Computed values

The neutral niobium self-interstitial (Nb_i) in Hf2ZrNbO8 (Amm2, No. 38) (24-atom simulation cell, with respect to the elemental phases) was studied in SevenNet-0 (machine-learned potential), where its formation energy equals 4.08 eV.
A (110) slab of LiAsSe2 (C2/m, No. 12) (slab thickness = 16.2 Å) was studied in PET-OMAD-S (machine-learned potential), where its surface energy equals 0.16 J/m2.
Within DFT-PBEsol, a (010) slab of PdNiSi2 (Pmn21, No. 31) (slab thickness = 21.5 Å) is found to have a surface energy of 1.94 J/m2.
Within DFT-PBE, a (110) slab of zincblende Si0.5Ge0.5 (hydrogen-terminated film, 11.9 Å thick) is found to have a distance between the film's outermost nuclei other than H of 9.826 Å and a shortest distance between two atoms other than H of 2.403 Å.
CaIn2Si2 (P4mm) was studied in DFT (LDA) (remark: doubtful), where its density of states within about 0.4 eV of the Fermi level equals 0.186 states/eV per atom.
A (110) slab of cubic boron monophosphide (slab thickness = 4.8 Å) was studied in DFT-PBEsol, where its mean distance to the nearest neighbour equals 1.922 Å, its distance between the film's outermost nuclei equals 3.530 Å and its shortest distance between two atoms equals 1.914 Å.
Within DFT-PBE, InGaS3 (Cm) is found to have a volume of 25.2 Å³/atom.
Within PBE+D3(BJ), a neutral oxygen vacancy (V_O) (next to 1 Al and 1 As) in Al2AsPO8 (P222, No. 16) (24-atom supercell) is found to have a mean outward shift of the defect site's first shell of neighbours of 0.614 Å and a largest shift of a host atom of 1.551 Å.
A (10-10) slab of carborundum (P63/mmc, No. 194) (slab thickness = 12.4 Å) was studied in r²SCAN+rVV10, where its work function equals 6.20 eV. In the lab, SiC (phase not stated) shows a work function of 3.5 eV (effective Richardson value, thermionic emission).
Within r²SCAN+D3(BJ), an atomically thin sheet of gallium monosulfide (P-6m2, No. 187) (2-layer-thick film) is found to have an electron effective mass of 0.50 m_e.
A (010) slab of GeSi2N4 (P21/m, No. 11) (slab thickness = 4.5 Å) was studied in DFT-PBE, where its mean distance to the nearest neighbour equals 1.716 Å, its distance between the film's outermost nuclei equals 3.675 Å and its shortest distance between two atoms equals 1.626 Å.
Within PBE+D3(BJ), the (010) surface of InGa2Al2As5 (Cm) (4.1 Å film) is found to have a theoretical smallest direct gap of 1.723 eV.
AgCu2Al3 (C2, No. 5) was studied in EAM (force field) (remark: without LO-TO splitting), where its highest zone-center phonon equals 305 cm-1.
Within HSE06@PBE, an atomically thin sheet of InNbP2Br2 (Pm, No. 6) (2-layer-thick film) (remark: doubtful) is found to have an ionization potential of 5.96 eV.
Within PBE0@PBE, a (001) slab of PbCl2-type strontium difluoride (slab thickness = 7.4 Å) is found to have a theoretical smallest direct gap of 9.046 eV.
Within BLYP, a (100) slab of hafnium germanate (Cmmm, No. 65) (slab thickness = 6.6 Å) (remark: doubtful: it includes the strain energy of another functional's geometry) is found to have a surface energy of 0.45 J/m2.
HfMn3Fe3Si6 (P2, No. 3) was studied in DFT-PBEsol (remark: not the ground state), where its formation energy equals -0.58 eV/atom.
Within DFT-PBE, KRb3F2Cl2 (Pm, No. 6) is found to have a volume of 32.2 Å³/atom.
Within PBE+D3(BJ), a neutral Se vacancy (site 1 of 3) in Hf2Se3Te (P21/m) (24-atom cell) (remark: doubtful: the moment doesn't fit the electron count, so bands are partly filled on this k-mesh) is found to have a theoretical gap between filled and empty levels of 0.000 eV.
Ti2AgIn (P4mm, No. 99) was studied in DFT (LDA), where its volume equals 17.0 Å³/atom.
Within vdW-DF-cx, NbNO (C2/m, No. 12) (remark: doubtful) is found to have a hole mass (harmonic mean over directions) of 1.732 m_e.
Within PET-MAD-S 1.6 (machine-learned potential), a (001) slab of Ti2WSi6 (C222, No. 21) (slab thickness = 19.4 Å) is found to have a surface energy of 1.84 J/m2.
D019 Fe3Sn was studied in DFT-PBEsol, where its density of states within about 0.4 eV of the Fermi level equals 0.740 states/eV per atom, its spin polarisation near the Fermi level equals -20.36 % and its largest spin moment on one atom equals 2.357 μB. Experimentally, it has an ordered moment of 2.27 μB (single crystal, for Fe, 2 K, SQUID saturation magnetisation per Fe).
Within DFT-r2SCAN, PtNiSi2 (P4mm, No. 99) (remark: doubtful: the average over energy may be far from the value at the Fermi level itself, and can even change the other way) is found to have a density of states within about 0.4 eV of the Fermi level of 0.227 states/eV per atom.